When ordered In₀.₆Al₀.₄As₀.₈P₀.₂ in Imm2 is calculated with SevenNet-0 (machine-learned potential), the polycrystalline P-wave velocity is 4.291 km s⁻¹, the S-wave velocity of the polycrystalline material is 2.252 km s⁻¹ and the elastic Debye temperature θD is 252.2 K.
We ran PET-MAD-S 1.6 (machine-learned potential) on rock salt lithium chloride in Fm-3m and found that its polycrystalline P-wave velocity is 5.600 km s⁻¹, its S-wave velocity of the polycrystalline material is 3.308 km s⁻¹ and its elastic Debye temperature θD is 426.3 K. When it is measured, the longitudinal speed of sound is 5.17 km/s (rock salt, 300 K, Hill average of measured single-crystal constants, ultrasonic pulse), the transverse speed of sound is 3.058 km/s (298 K) and the Debye temperature is 429 K (NaCl structure, 0 K, from elastic constants, low-temperature limit).
We ran DFT (PBE) on rock salt zinc monoxide in Fm-3m and found that its polycrystalline P-wave velocity is 6.116 km s⁻¹, its S-wave velocity of the polycrystalline material is 3.050 km s⁻¹ and its elastic Debye temperature θD is 469.6 K. As measured, ZnO (P63mc) has a longitudinal speed of sound of 5.96 km/s (Voigt-Reuss-Hill average of measured elastic constants) and a transverse speed of sound of 2.945 km/s (300 K). As measured, ZnO (wurtzite, P63mc) has a Debye temperature of 416 K (extrapolated to 0 K).
We ran GFN1-xTB (tight binding) on AlIn₃Ga₂N₆ in P1 and found that its polycrystalline P-wave velocity is 4.960 km s⁻¹, its S-wave velocity of the polycrystalline material is 2.591 km s⁻¹ and its elastic Debye temperature θD is 351.6 K.
We ran MACE-MPA-0 (machine-learned potential) on Sn₃Si₈Ge in P31m and found that its polycrystalline P-wave velocity is 5.496 km s⁻¹, its S-wave velocity of the polycrystalline material is 2.949 km s⁻¹ and its elastic Debye temperature θD is 338.8 K.
When Zr3TiLi4 in I4mm is calculated with PW91, the polycrystalline P-wave velocity is 3.929 km s⁻¹, the S-wave velocity of the polycrystalline material is 2.184 km s⁻¹ and the elastic Debye temperature θD is 263.2 K.
When RuGe in Pm-3m is calculated with DFT (r2SCAN), the polycrystalline P-wave velocity is 5.607 km s⁻¹, the S-wave velocity of the polycrystalline material is 2.676 km s⁻¹ and the elastic Debye temperature θD is 375.0 K.
We ran DFT (PBEsol) on rock salt magnesium monoxide and found that its polycrystalline P-wave velocity is 9.496 km s⁻¹, its S-wave velocity of the polycrystalline material is 5.994 km s⁻¹ and its elastic Debye temperature θD is 927.6 K. In the lab, it shows a longitudinal speed of sound of 9.71 km/s (298 K), a transverse speed of sound of 6.05 km/s (Voigt-Reuss-Hill average of measured elastic constants) and a Debye temperature of 945 K (300 K, from elastic constants).
We ran PBE+D3(BJ) on LiCuHgI4 in P222 and found that its polycrystalline P-wave velocity is 2.317 km s⁻¹, its S-wave velocity of the polycrystalline material is 1.152 km s⁻¹ and its elastic Debye temperature θD is 119.0 K.
We ran MACE-MPA-0 (machine-learned potential) on CsCl-type LiHg in Pm-3m and found that its polycrystalline P-wave velocity is 2.386 km s⁻¹, its S-wave velocity of the polycrystalline material is 1.389 km s⁻¹ and its elastic Debye temperature θD is 173.5 K.
When ordered GaSb₀.₂₅As₀.₅P₀.₂₅ in P-42m is calculated with PET-OMat-S (machine-learned potential), the polycrystalline P-wave velocity is 4.673 km s⁻¹, the S-wave velocity of the polycrystalline material is 2.761 km s⁻¹ and the elastic Debye temperature θD is 313.4 K.
We ran DFT (PBEsol) on cubic inverse perovskite Ca₃SiO (remark: doubtful) and found that its polycrystalline P-wave velocity is 7.264 km s⁻¹, its S-wave velocity of the polycrystalline material is 4.543 km s⁻¹ and its elastic Debye temperature θD is 546.3 K.
We ran DFT (PBEsol) on Mg3Zn3Te2Se4 in Cm and found that its polycrystalline P-wave velocity is 4.077 km s⁻¹, its S-wave velocity of the polycrystalline material is 1.997 km s⁻¹ and its elastic Debye temperature θD is 224.8 K.
When diamond cubic elemental silicon is calculated with DFT (PBEsol), the polycrystalline P-wave velocity is 8.703 km s⁻¹, the S-wave velocity of the polycrystalline material is 5.150 km s⁻¹ and the elastic Debye temperature θD is 624.9 K. When Si (Fd-3m) is measured, the longitudinal speed of sound is 8433 m/s (diamond structure), the transverse speed of sound is 5.84 km/s and the Debye temperature is 640 K.
We ran MACE-MPA-0 (machine-learned potential) on ordered AlAs₀.₂₅P₀.₇₅ in P-43m and found that its polycrystalline P-wave velocity is 7.524 km s⁻¹, its S-wave velocity of the polycrystalline material is 4.004 km s⁻¹ and its elastic Debye temperature θD is 480.6 K.
We ran SevenNet-l3i5 (machine-learned potential) on 3C-carborundum in F-43m and found that its polycrystalline P-wave velocity is 10.70 km s⁻¹, its S-wave velocity of the polycrystalline material is 6.276 km s⁻¹ and its elastic Debye temperature θD is 945.9 K. Experimentally, it has a longitudinal speed of sound of 11.2 km/s (cubic) and a Debye temperature of 1200 K (3C, 300 K). Experimentally, SiC (phase not stated) has a transverse speed of sound of 7.27 km/s.